CdAg2Ba2Te2SeF2 (Imm2) was studied in r²SCAN, where its density equals 6.17 g/cm³ and its cohesive energy equals 3.82 eV/atom.

Within r²SCAN, a neutral missing Se atom (v_Se) in CaSr8BaSi4Se8 (Pmn21) is found to have a change of the net moment by a vacancy of 0.00 μB.

LaLu(CN2)3 (R3c) was studied in r²SCAN, where its volume equals 17.2 Å³ per atom.

MgW4O12 (magnesium tungsten oxide) (P1) was studied in r2SCAN+U, where its mass that the first step gives off as O2 equals 3.4 %.

A (111) slab of Sc5SiSb4 (Cmcm) was studied in r²SCAN, where its work function equals 4.23 eV.

Within HSE, WSeS (Pm) is found to have a calculated least direct gap of 1.91 eV. In the lab, WSeS (alloy, P63/mmc) shows an optical gap of 1.77 eV (1 layer, micro-photoluminescence peak).

YBiO4 (Pbcm) was studied in HSE06+D3, where its volume equals 12.6 Å³ per atom.

YMnGe (yttrium manganese germanide) (Pnma) was studied in r²SCAN, where its density equals 5.99 g/cm³, its energy above competing phases equals 12 meV/atom, its cohesive energy equals 4.45 eV/atom and its states at Fermi level equals 0.50 per eV per atom.

The (121) surface of Ni4Si (I4/m) (no spin) was studied in r²SCAN, where its work function equals 5.12 eV.

Within r²SCAN, Zr3ScC3Br2 (P2/c) is found to have a density of 5.55 g/cm³, an energy above competing phases of -2 meV/atom, a cohesive energy of 6.46 eV/atom and a states at Fermi level of 0.10 per eV per atom.

Mo4PoTe7 (P-3m1) was studied in r2SCAN+rVV10, where its volume equals 26.1 Å³ per atom.

Within r²SCAN, the Y-Cu compound Y3Cu5 (Cmcm) is found to have an energy of formation of -0.23 eV per atom.